Computed values

Within PBE, Cs₂Sn₂Cl₃Br₃ (#115) is found to have a volume of 38.2 Å³/atom.
Within PBEsol, Pb₂ZrTiO₆ (#123) (remark: doubtful) is found to have an electron effective mass of 0.74 m_e.
Within PBEsol+D3, HgClI (#115) (+3% [100]/[001] shear strain) is found to have an electron effective mass of 0.21 m_e.
Within PBE+U, Ni₅CrO₈ (#166) is found to have a lattice constant a of 5.852 Å and a lattice constant c of 14.73 Å.
In the lab, unstrained K2CaC2O6 (R-3m) shows a refractive index of 1.605 (at 589 nm, in the basal plane). Within PBEsol, K₂CaC₂O₆ (#166) (+1.5% uniaxial strain parallel to [11̄00]) is found to have a lowest optical phonon at the zone centre (negative if imaginary) of 58.01 cm⁻¹, a mean electronic relative permittivity of 2.610 and a long-wavelength refractive index (mean over directions) of 1.615.
LiBaGaF6 (P-31c) was studied in SevenNet-0+D3(BJ) (machine-learned potential), where its bulk modulus equals 49 GPa.
In experiments on Cd4SiS6 (Cc), the volume is 22.78 Å³/atom (diffraction). Cd4SiS6 (Cc) was studied in PBEsol, where its volume equals 22.6 Å³/atom.
In the lab, Sn (I41/amd) shows a volume of 27.05 Å³/atom (diffraction). Within PET-OMAD-S (machine-learned potential), hexagonal diamond Sn (#194) is found to have a volume of 34.8 Å³/atom.
When CdGa2Te4 (I-4) is measured, the refractive index is 3 (spectroscopic ellipsometry). defect chalcopyrite CdGa₂Te₄ was studied in r2SCAN, where its mean electronic relative permittivity equals 8.709 and its long-wavelength refractive index (mean over directions) equals 2.951.
Within PBEsol, CoCu3Al5 (P2/m) is found to have a density of states within about 0.2 eV of the Fermi level of 0.446 states/eV per atom, a spin polarisation near the Fermi level of -13.71 % and a largest spin moment on one atom of 0.560 μB.
Y₂CdSe₄ (#156) (pressure: 0.5 GPa) was studied in SevenNet-0 (machine-learned potential) (remark: without LO-TO splitting), where its highest zone-center phonon equals 274 cm-1.
In experiments on Sc3IrC4 (C2/m), the volume is 11.57 Å³/atom (diffraction). Sc₃IrC₄ (#71) was studied in PBEsol, where its volume equals 11.4 Å³/atom.
Mg2Co3Cu3C2 (P-4m2) (at 5 GPa) was studied in PBEsol, where its volume equals 10.8 Å³/atom.
KLuSeTe (#25) was studied in HSE06@PBE, where its theoretical smallest direct gap equals 2.510 eV.
Within PET-MAD-S 1.6 (machine-learned potential), YGa₄N₅ (#166) is found to have a bulk modulus of 226 GPa.
Within PBE, Ni5AuSn2 (Amm2) is found to have a density of states within about 0.2 eV of the Fermi level of 0.597 states/eV per atom.
B₃P₂As (#119) (+0.5% uniaxial strain parallel to [100]) was studied in GFN1-xTB (tight binding) (remark: without LO-TO splitting), where its highest zone-center phonon equals 761 cm-1.
In the lab, unstrained LiNi0.5Mn1.5O4 (cation-ordered cubic spinel, P4332) shows an ordered moment of 2.8 μB (for Mn, 5 K, neutron powder diffraction). Li2NiMn3O8 (R-3m) (-1% biaxial strain in the (0001) plane) was studied in HSE06 (remark: not the ground state), where its largest spin moment on one atom equals 2.676 μB.
Within rVV10, WRe₃O₁₂ (#25) (-0.8% uniaxial strain parallel to [100]) is found to have a longest distance from W to its first shell of neighbours of 1.971 Å and a mean transverse strain of 0.382 %.
Experiment gives WSi2 (I4/mmm) a volume of 13.48 Å³/atom (diffraction). WSi₂ (#191) was studied in PET-OMat-S (machine-learned potential), where its volume equals 14.1 Å³/atom.
Experiment gives unstrained ZnS (phase not stated) an electron mass of 0.28 m_e (300 K). 15R-ZnS (#160) (+4.5% [112̄0]/[11̄00] shear strain) was studied in mBJ, where its electron effective mass equals 0.27 m_e.
Mo₃CrN₄ (#187) (biaxial ε∥ = -0.8%, (0001) plane) was studied in r2SCAN+SOC, where its density of states within about 0.2 eV of the Fermi level equals 0.488 states/eV per atom, its energy relative to the unstrained cell equals 2.754 meV/atom and its mean in-plane stress, positive in tension equals -6.018 GPa.
Within BLYP, a two-dimensional (2D) nanosheet of BiSb₅Se₂Te₇ (remark: doubtful) is found to have an ionization potential of 4.94 eV.
Within PW91, AuAl3 (I4/mmm) is found to have a density of states within about 0.2 eV of the Fermi level of 0.343 states/eV per atom and a mean Fermi velocity of 12.49 10⁵ m/s.